ZnInGeAs3 (Cm), +3% biaxial strain in the (001) plane, other dimensions held by MACE-MPA-0 (machine-learned potential) => E_strain 16.09 meV atom⁻¹, mean in-plane stress σ_∥ (positive = tensile) 3.148 GPa
W3MoS8 (Imm2) by r2SCAN meta-GGA => calculated energy band gap 1.06 eV [experimental value: Mo0.25W0.75S2 (alloy, P63/mmc): band gap = 2.27 eV (1 layer, 300 K, scanning tunnelling spectroscopy)]
CrMoN2 (Cm) by MACE-MPA-0 (machine-learned potential) => incompressibility 319 GPa
Hf4Ru3Zn (P4/mmm) by r2SCAN meta-GGA => E_form -0.70 eV atom⁻¹
TaVPt8 (Cmmm) by PET-OMAD-S (machine-learned potential) => polycrystalline shear modulus in the Voigt-Reuss-Hill approximation 82.87 GPa, Hill-averaged Young's modulus 223.9 GPa, Poisson's ratio ν_H in the Hill approximation 0.351, v_L (polycrystal) 4.260 km/s, transverse acoustic velocity v_T in polycrystalline form 2.042 km/s, Debye temperature Θ_D from the average sound velocity 277.3 K
TiCoNi2 (P4/mmm) by WC => magnetic moment per atom 0.18 μB/atom
gamma-Ge3N4 (Fd-3m), -0.8% biaxial strain in the (110) plane by r2SCAN meta-GGA => average volume per atom 9.8 Å^3/atom
C8H6Se2 (P21/c) by DD-r2SCANH => calculated energy band gap 4.40 eV
Sb6SeTe8 (P3m1) by TASK => hole effective mass (harmonic mean over directions) 0.102 m₀
Cd3ZnHg2O6 (C2/c) by r2SCANh => calculated energy band gap 1.75 eV
CsSrCO3F (P-6m2) by HSE06 hybrid DFT => calculated minimum direct band gap 6.003 eV
Ag4SiGeS6 (Cm), at 6 GPa by r2SCAN meta-GGA => average volume per atom 19.6 Å^3/atom
CrCo3S4 (P-43m), +1% biaxial strain in the (001) plane by PET-OMat-S (machine-learned potential) => average volume per atom 17.3 Å^3/atom
V2W2C3 (C2/m) by PET-OMat-S (machine-learned potential) (remark: without LO-TO splitting) => highest-frequency Γ mode without LO–TO splitting 756 cm-1
HfNi7 (P-6m2) by GAM => DOS within ~0.2 eV of E_F 1.466 states/eV per atom, spin polarisation in the vicinity of the Fermi level -71.00 %, largest on-site spin moment 0.716 μB
Mg4CdZnS6 (P2/m) by optB88-vdW => E_form -1.40 eV atom⁻¹
C5FeO5 (C2/c), at 3 GPa by PET-OMAD-S+D3(BJ) (machine-learned potential) => average volume per atom 12.7 Å^3/atom [experimental value: C5FeO5 (C2/c) at ambient pressure: volume = 16.01 Å³/atom (diffraction)]
YTi2N3 (I4/mmm) by OFR2 => DOS within ~0.2 eV of E_F 0.407 states/eV per atom
AgCu2VSe4 (P-42m) by DFT (PBEsol) => elastic modulus C33 63.42 GPa, elastic modulus C44 11.90 GPa, Poisson's ratio ν_H in the Hill approximation 0.284, v_L (polycrystal) 3.274 km/s, transverse acoustic velocity v_T in polycrystalline form 1.798 km/s, Debye temperature Θ_D from the average sound velocity 209.9 K
C10H2Cl2O2S2 (P21/c), at 4 GPa by r2SCAN+D3(BJ) => lowest optical phonon frequency at Γ (imaginary shown as negative) 14.05 cm-1
Pt4Au2Se3S3 (P3m1) by AM05 (remark: doubtful: it includes the strain energy of another functional's geometry) => E_form -0.23 eV atom⁻¹
Sr3SnGe5P6 (Cm) by HSE06 hybrid DFT => calculated minimum direct band gap 0.574 eV
SmIr3B (Pm-3m) by DFT (PBEsol) => average volume per atom 14.9 Å^3/atom
GaScN2 (P-3m1) by rev-vdW-DF2 => elastic modulus C33 262.0 GPa, elastic modulus C44 127.5 GPa, Poisson's ratio ν_H in the Hill approximation 0.317, v_L (polycrystal) 7.357 km/s, transverse acoustic velocity v_T in polycrystalline form 3.808 km/s, Debye temperature Θ_D from the average sound velocity 549.9 K
MoF6 (P-31m) by HSE06+D3(BJ) => calculated minimum direct band gap 5.830 eV
Pt3Ir2Co5 (P3m1) by DFT (PBEsol) => DOS within ~0.2 eV of E_F 1.235 states/eV per atom, spin polarisation in the vicinity of the Fermi level -16.27 %, largest on-site spin moment 1.812 μB
Y2NiGe3 (P6/mmm), -3% biaxial strain in the (11-20) plane by r2SCAN meta-GGA => average volume per atom 18.7 Å^3/atom
TiTaFeNi (F-43m) by r2SCAN meta-GGA (remark: doubtful) => calculated energy band gap 0.00 eV
Hf3Mn4Al (R-3m) by v2-sregTM => DOS within ~0.2 eV of E_F 0.776 states/eV per atom, spin polarisation in the vicinity of the Fermi level -86.60 %, largest on-site spin moment 2.213 μB
CsTiSe2 (C2/c) by WC => calculated energy band gap 0.36 eV
IrNi5 (C2/m), +1.6% uniaxial strain along [001] by DFT (PBEsol) => distance from iridium to the furthest atom in its first coordination sphere 2.543 Å, strain averaged over the two transverse directions -0.488 %
CuGa2PS2 (I-4m2), +3% uniaxial strain along [001] by MACE-MPA-0 (machine-learned potential) => E_strain 2.657 meV atom⁻¹, σ (uniaxial, tension positive) 1.467 GPa